Calculated properties

TaTc in No. 221 was studied in r²SCAN, where its volume equals 15.9 Å³ per atom. In the lab, it shows a volume of 15.96 Å³/atom (diffraction). Within r²SCAN, the Ag6In(21-31) surface in No. 148 is found to have a surface energy of 0.79 J/m². Within r²SCAN, Mn3GaC in No. 221 is found to have a largest atomic moment of 3.07 μB, a magnetisation of 0.00 T, a size of the spin polarisation at Fermi level of 0.00 % and a lead of parallel spins over the best other order of -16 meV per magnetic atom. Measurements on it find an ordered moment of 1.8 μB (for Mn, neutron diffraction) and a saturation moment per atom of 0.6622 μB (powder, in a saturating field, 4.2 K, high-field magnetisation). NbBe2 in No. 194 was studied in r²SCAN+rVV10, where its energy of formation equals -0.21 eV per atom. Measurements on NbBe2 (Fd-3m) find a formation enthalpy of -61.09 kJ/mol (298.15 K). Within anisotropic Eliashberg theory in r²SCAN, La5CoGa2 in No. 55 is found to have a superconducting temperature by anisotropic Eliashberg theory in r2SCAN of 4.3 K. Al2SbP in I-42d was studied in Slack's formula on r²SCAN+rVV10's elastic constants, where its lattice thermal conductivity at 300 K by Slack's formula equals 9.26 W/(m K). the kesterite Cu2ZnSnS4(112) surface was studied in r²SCAN (remark: may be polar), where its surface energy equals 0.53 J/m². Within r²SCAN+rVV10, HgNb2Te4 in No. 156 is found to have a volume of 29.2 Å³ per atom.